First-principles data

* ZrNbB3 [Cmcm]: DFT-r2SCAN mean atomic volume 10.7 Å^3/atom
* HoBr3 [C2/m]: r2SCAN+rVV10 mean atomic volume 33.8 Å^3/atom
* Ca4P2Se [Fd-3m]: r2SCAN+rVV10 mean atomic volume 30.9 Å^3/atom
* Cm2SnS5 [Pbam]: DFT-r2SCAN mean atomic volume 21.6 Å^3/atom
* CsTlNiBr4 [P2_1/m]: r2SCAN+U+rVV10 mean atomic volume 33.2 Å^3/atom
* C7H6ClNS [P-1]: r2SCAN+rVV10 mean atomic volume 11.0 Å^3/atom; vs measured: volume = 11.88 Å³/atom (294 K, diffraction)
* Gd3Mg3Hg2Zn [P-62m]: DFT-r2SCAN mean atomic volume 24.3 Å^3/atom
* ZrTi2S [Pnma]: DFT-r2SCAN mean atomic volume 16.4 Å^3/atom
* KCu2F5 [Imma]: r2SCAN+U mean atomic volume 14.1 Å^3/atom
* Ag5Au [P4/mmm]: DFT-r2SCAN mean atomic volume 17.3 Å^3/atom
* C24H24Cl6Cu2N4O8 [P-1]: r2SCAN+rVV10 mean atomic volume 11.0 Å^3/atom
* Nb2Cu2GeSi [P4mm]: DFT-r2SCAN mean atomic volume 14.3 Å^3/atom